With PET-OMAD-S (machine-learned potential), we obtain for cubic perovskite SrTaO3 (space group Pm-3m) a volume of 13.0 Å³/atom. With PBE+D3(BJ), we obtain for TiPtS$_4$ (space group P$\bar{3}$m1, trigonal) an elastic constant C33 of 42.97 GPa, an elastic constant C44 of 25.77 GPa and a Poisson's ratio (Hill average) of 0.204. Calculations on alpha-quartz GeO$_2$ (space group P3$_2$21, trigonal) (under biaxial strain of +1% in the (0001) plane) with GGA-PBEsol yield a lowest optical phonon at the zone centre (negative if imaginary) of 112.1 cm⁻¹, a mean electronic relative permittivity of 3.146, a long-wavelength refractive index (mean over directions) of 1.774 and a birefringence (extraordinary less ordinary index) of 0.027. In experiments on unstrained GeO2 (P42/mnm), the electronic permittivity is 4.4 (along c). In experiments on unstrained GeO2 (crystalline, 4-coordinated Ge, P3121), the refractive index is 1.708 (at 589 nm, mean over crystal directions if anisotropic). In experiments on unstrained GeO2 (hexagonal, P3121), the size of the birefringence is 0.04. With PET-MAD-S 1.6+D3(BJ) (machine-learned potential), we obtain for Ga$_4$TeSe$_2$S (space group R3m, rhombohedral) (uniaxially strained by -2.25% along [11$\bar{2}$0], zero transverse strain) an energy relative to the unstrained cell of 3.820 meV/atom and a uniaxial stress, positive in tension of -2.277 GPa. With GGA-PBE, we obtain for HfSiO$_4$ (space group F$\bar{4}$3m, cubic) (under biaxial strain of -0.75% in the (001) plane) an energy relative to the unstrained cell of 0.644 meV/atom and a mean in-plane stress, positive in tension of -0.566 GPa. With GGA-PBEsol, we obtain for CaSrTi$_2$O$_6$ (space group Amm2, orthorhombic) (under biaxial strain of -3% in the (001) plane) a calculated band gap of 2.20 eV. Calculations on Zr$_3$TiO$_8$ (space group I$\bar{4}$2m, tetragonal) with GGA-PBE yield a volume of 11.3 Å³/atom. With GGA-PBE, we obtain for VNb$_2$TaC$_4$ (space group R3m, rhombohedral) (+1.5% uniaxial strain parallel to [0001]) a density of states within about 0.2 eV of the Fermi level of 0.411 states/eV per atom, an energy relative to the unstrained cell of 3.179 meV/atom and a uniaxial stress, positive in tension of 6.508 GPa.